Computed values

Calculations on La3LuO4Bi4S8 in I4mm with r²SCAN+D3(BJ) yield a ρ_calc of 6.530 g cm⁻³, an average nearest-neighbor distance of 2.471 angstrom, a lattice parameter a of 5.641 angstrom, a c of 27.94 angstrom, a mean bond length at the Lu site for 4-fold coordination of 2.195 angstrom and a mean bond length at the La site for 4-fold coordination of 2.378 angstrom. With GGA-PBEsol, we obtain for ordered In2Se0.25S0.75 in Cm a ρ_calc of 6.202 g cm⁻³, an average nearest-neighbor distance of 2.760 angstrom, a lattice parameter a of 7.883 angstrom, a lattice parameter b of 11.80 angstrom, a c of 6.597 angstrom and a conventional-cell β of 107.4 deg. Calculations on ordered BaMgAl0.75Ga0.25 in I4mm with r²SCAN yield a ρ_calc of 3.448 g cm⁻³, an average nearest-neighbor distance of 3.134 angstrom, a lattice parameter a of 6.866 angstrom, a c of 16.29 angstrom, a mean bond length at the Ga site for 4-fold coordination of 2.886 angstrom and a mean bond length at the Al site for 4-fold coordination of 2.927 angstrom. With r²SCAN, we obtain for ordered Mo0.125W0.875N in Imm2 a ρ_calc of 15.38 g cm⁻³, an average nearest-neighbor distance of 2.155 angstrom, a lattice parameter a of 2.839 angstrom, a lattice parameter b of 23.14 angstrom, a c of 4.915 angstrom and a mean bond length at the Mo site for 6-fold coordination of 2.160 angstrom. With r²SCAN, we obtain for ordered CuSnAs1.5Sb0.5 in C2 a ρ_calc of 5.879 g cm⁻³, an average nearest-neighbor distance of 2.450 angstrom, a lattice parameter a of 12.95 angstrom, a lattice parameter b of 5.875 angstrom, a c of 5.816 angstrom and a conventional-cell β of 114.8 deg. With GGA-PBEsol, we obtain for intermetallic Ta2CrFe2Ru in C2/m a ρ_calc of 12.97 g cm⁻³, an average nearest-neighbor distance of 2.513 angstrom, a lattice parameter a of 8.173 angstrom, a lattice parameter b of 4.845 angstrom, a c of 4.827 angstrom and a conventional-cell β of 122.9 deg. Calculations on ordered HgSn0.5Ge0.5As0.5P1.5 in P1 with r²SCAN yield a ρ_calc of 6.408 g cm⁻³, an average nearest-neighbor distance of 2.433 angstrom, a lattice parameter a of 5.866 angstrom, a lattice parameter b of 5.891 angstrom, a c of 7.038 angstrom and a mean bond length at the As site for 4-fold coordination of 2.594 angstrom. Calculations on Ag2HgSnS2Se2 in P1 with r²SCAN yield a ρ_calc of 5.957 g cm⁻³, an average nearest-neighbor distance of 2.503 angstrom, a lattice parameter a of 7.307 angstrom, a lattice parameter b of 7.316 angstrom, a c of 8.344 angstrom and a mean bond length at the Ag site for 4-fold coordination of 2.596 angstrom. With GGA-PBEsol, we obtain for intermetallic IrNi6CuAg4 in Imm2 a ρ_calc of 11.19 g cm⁻³, an average nearest-neighbor distance of 2.560 angstrom, a lattice parameter a of 3.771 angstrom, a lattice parameter b of 7.230 angstrom, a c of 11.31 angstrom and a mean bond length at the Cu site for 12-fold coordination of 2.617 angstrom. Calculations on Mg2Ge2PSbAs2 in C2 with HSE06 yield a ρ_calc of 4.061 g cm⁻³, an average nearest-neighbor distance of 2.448 angstrom, a lattice parameter a of 12.58 angstrom, a lattice parameter b of 6.009 angstrom, a c of 6.038 angstrom and a conventional-cell β of 117.2 deg. With HSE06, we obtain for CuSbSF2 in Cmcm a ρ_calc of 4.746 g cm⁻³, an average nearest-neighbor distance of 2.142 angstrom, a lattice parameter a of 3.904 angstrom, a c of 7.151 angstrom and a mean bond length at the Sb site for 8-fold coordination of 2.561 angstrom. Calculations on niobium tin gold carbide (Nb4SnAuC2) in C2/m with r²SCAN yield a ρ_calc of 9.565 g cm⁻³, an average nearest-neighbor distance of 2.371 angstrom, a lattice parameter a of 28.74 angstrom, a lattice parameter b of 3.185 angstrom, a c of 5.493 angstrom and a conventional-cell β of 100.8 deg. With GGA-PBEsol, we obtain for In3Al6BC2 in C2/m a ρ_calc of 4.509 g cm⁻³, an average nearest-neighbor distance of 2.248 angstrom, a lattice parameter a of 5.592 angstrom, a lattice parameter b of 9.663 angstrom, a c of 7.625 angstrom and a conventional-cell β of 104.7 deg. Experiment gives K2SiAs2 (Ibam) a = 6.999 Å (quoted from Hurng et al., on the paper's own axes). With r²SCAN, we obtain for K2SiAs2 in Ibam a ρ_calc of 2.868 g cm⁻³, an average nearest-neighbor distance of 2.794 angstrom, a lattice parameter a of 7.002 angstrom, a lattice parameter b of 13.32 angstrom, a c of 6.358 angstrom and a mean bond length at the As site for 2-fold coordination of 2.382 angstrom. Calculations on Cs2CuMnI2Cl4 in Fmmm with r²SCAN yield a ρ_calc of 4.058 g cm⁻³, an average nearest-neighbor distance of 2.670 angstrom, a lattice parameter a of 9.895 angstrom, a lattice parameter b of 11.15 angstrom, a c of 11.56 angstrom and an average distance between each Cl atom and its closest neighbour of 2.301 angstrom. With HSE06, we obtain for SrMg5Te2Se4 in C2 a ρ_calc of 4.506 g cm⁻³, an average nearest-neighbor distance of 2.774 angstrom, a lattice parameter a of 7.052 angstrom, a lattice parameter b of 12.26 angstrom, a c of 7.039 angstrom and a conventional-cell β of 109.2 deg.